Formula  Symmetry  System  Functional  Volume [Å³/atom]  experiment
NaAg<sub>2</sub>  Fd-3m  biaxially strained by +0.5% in the (001) plane  DFT-PBE  21.9  unstrained NaAg2 (Fd-3m): volume = 20.72 Å³/atom (diffraction)
CaMg<sub>3</sub>S<sub>4</sub>  Pm-3m  -  DFT-PBEsol  18.8  -